First-principles data

Crystal  Space group  Theory  Computed widest gap in the density of states around E_F [eV]  Computed energy gap between occupied and unoccupied states [eV]  experiment
ZnCu2I4  No. 121  HSE  3.098  3.098  ZnCu2I4 (I-42m): band gap = 3.1 eV (film, optical absorption)